Calculated properties

hexagonal gallium phosphide by GW (G0W0 from PBE) → calculated energy gap 2.01 eV [observed: GaP (wurtzite, P63mc): band gap = 2.13 eV (nanostructure, 4 K)]
cubic cadmium sulfide (space group F-43m), -3% equibiaxial strain in (001) by GW (G0W0 from PBE) → calculated energy gap 1.90 eV [observed: unstrained CdS (sphalerite, F-43m): band gap = 2.42 eV (298 K)]
Cd2Zn2S3Te (space group P3m1) by HSEsol → calculated energy gap 0.37 eV
HfGe2SiO8 (space group P3) by DFT-PBEsol → calculated energy gap 4.26 eV
Hg4SSe2Te (space group P3m1) by HSE03 → calculated energy gap 0.00 eV
vanadium disulfide (VS2), 2D sheet by DFT-r2SCAN → calculated energy gap 0.49 eV
MgAlSe2I (space group P2/m) by GW (G0W0 from PBE) → calculated energy gap 2.15 eV
In2Ga2SSe3 (space group P3m1), -1% biaxial strain in the (0001) plane by PBE0@PBE → calculated energy gap 1.95 eV
TbYNi4 (space group F-43m), +2% equibiaxial strain in (001) by DFT-PBEsol → calculated energy gap 0.00 eV
Ge9SnSi2 (space group Cm), [010] axis strained uniaxially by +3% by optB88-vdW → calculated energy gap 0.00 eV
Pd4Se3S5 (space group R3), +1.6% biaxial strain in the (0001) plane, other dimensions held by DFT-PBE → calculated energy gap 0.00 eV
Bi3SbSe2Te4, 2D sheet by GLLB-SC → calculated energy gap 1.66 eV